Ba2CoCuN2 (Pmmm)
functional: PBEsol+SOC
average DOS within approximately ±0.4 eV of the Fermi level: 0.577 states/eV per atom
highest spin moment of any atom: 0.757 μB
largest magnitude of the atomic orbital moment μL: 0.054 μB

Sn₃GeO₈ (#21)
functional: SevenNet-l3i5+D3(BJ) (machine-learned potential)
atomic volume: 13.1 Å^3/atom

W-Pt-Co compound WPt₂Co (#63), at 6 GPa
functional: LDA
net spin moment: 0.06 μ_B/atom

U-Rh-Ga compound U₂Rh₂Ga (#127)
functional: HSE06
theoretical energy gap: 0.00 eV

BaSrRu₂O₆ (barium strontium ruthenium oxide) (#156)
functional: SevenNet-0 (machine-learned potential)
lowest optical-branch frequency at the BZ center (negative for an imaginary mode): -120.5 1/cm

ZrSeTe (#2)
functional: mTASK
remark: doubtful: so small a gap may close between the k-points
theoretical energy gap: 0.09 eV

Mn-Cd-Al compound MnCdAl₂ (#139)
functional: LDA
remark: not the ground state
theoretical energy gap: 0.00 eV

Cu₂EuBaSe₂F₂ (#99)
functional: r2SCAN
highest spin moment of any atom: 6.565 μB

copper(I) dicyanamide (#63)
functional: HSE06+D3(BJ)
theoretical lowest direct bandgap: 3.655 eV

Fe3Co5Pd2 (P3m1)
functional: PET-OMat-S (machine-learned potential)
lowest optical-branch frequency at the BZ center (negative for an imaginary mode): 27.33 1/cm

copper germanate (#161)
functional: TM
average DOS within approximately ±0.2 eV of the Fermi level: 0.422 states/eV per atom
spin polarisation of the electronic states near the Fermi level: -99.99 %
highest spin moment of any atom: 0.636 μB

A15 niobium-germanium, -1.5% biaxial strain in the (111) plane
functional: HSE06
remark: doubtful: the cells may differ in a second way, such as a distortion that only some of them made, so their differences needn't come from the stated change
average DOS within approximately ±0.2 eV of the Fermi level: 0.976 states/eV per atom

tetragonal lanthanum vanadate
functional: r2SCAN
electron band mass: 1.24 m_e

TaSb (P213)
functional: PBEsol
theoretical energy gap: 0.00 eV

Pd7AgCuSn3 (Imm2)
functional: BLYP
average DOS within approximately ±0.4 eV of the Fermi level: 0.393 states/eV per atom

V3NiS6 (R-3)
functional: PET-OMat-S (machine-learned potential)
atomic volume: 15.5 Å^3/atom

SrIn2S4 (I422)
functional: DD-r2SCANH
theoretical lowest direct bandgap: 3.963 eV

Ga₂SiO₅ (#62)
functional: PBEsol
electron band mass: 0.34 m_e

Sn2Pb2SeTe3 (C2/m)
functional: PBE0
theoretical lowest direct bandgap: 0.700 eV

Rh4InAl3 (P4/mmm), -3% biaxial strain in the (001) plane
functional: PBEsol
atomic volume: 13.7 Å^3/atom

Co-Fe-Ni compound Co₂FeNi₆ (#12)
functional: r2SCAN+rVV10
remark: doubtful: it includes the strain energy of another functional's geometry
E_form: -0.04 eV atom⁻¹

AgF₂H (#166), at 4 GPa
functional: PBEsol
remark: without LO-TO splitting
highest-frequency Γ mode without LO–TO splitting: 1766 1/cm

MgTe (P42/mnm), +1% uniaxial strain along [100], other dimensions held
functional: PBEsol
theoretical energy gap: 2.31 eV
observed: unstrained MgTe (phase not stated): band gap 3.49 eV

SnSi₄CGe₄ (#119)
functional: MACE-MPA-0 (machine-learned potential)
elastic constant C44: 25.64 GPa
Hill-averaged Poisson ratio: 0.360
HV (empirical estimate): 3.479 GPa
vL (polycrystal): 4.911 km s⁻¹
S-wave velocity of the polycrystalline material: 2.298 km s⁻¹
θD^el: 282.3 K

Pt-Cu compound Pt₂Cu₇ (#162)
functional: EAM (force field)
Voigt–Reuss–Hill shear modulus: 48.97 GPa
E_VRH: 131.8 GPa
elastic constant C11: 237.4 GPa
elastic constant C12: 116.3 GPa
elastic constant C13: 86.58 GPa
elastic constant C33: 235.1 GPa

YMg₂AsO₆ (#146), R3 order with 46% unlike pairs
functional: mBEEF
atomic volume: 10.5 Å^3/atom

SrInGaO₄ (strontium indium gallium oxide) (#74)
functional: r2SCAN
electron band mass: 0.30 m_e

Rh-Cu-Al compound Rh₄CuAl₅ (#123)
functional: rev-vdW-DF2
remark: doubtful: it includes the strain energy of another functional's geometry
E_form: -0.90 eV atom⁻¹

iron palladium (#51)
functional: LDA
net spin moment: 1.56 μ_B/atom
observed: FePd (alloy, Fm-3m): saturation moment per atom 1.685 μB (magnetic induction)

Ti-Ta-Mo-Cu compound Ti₂TaMoCu₂ (#99)
functional: r2SCAN
B0: 169 GPa

HfV2C2 (R-3m), +1.5% uniaxial strain along [11-20]
functional: MVS
theoretical energy gap: 0.00 eV

SnNa₂S₂Te (#44), on the lattice of Ag2SnS2Te
functional: HSE06
theoretical lowest direct bandgap: 2.645 eV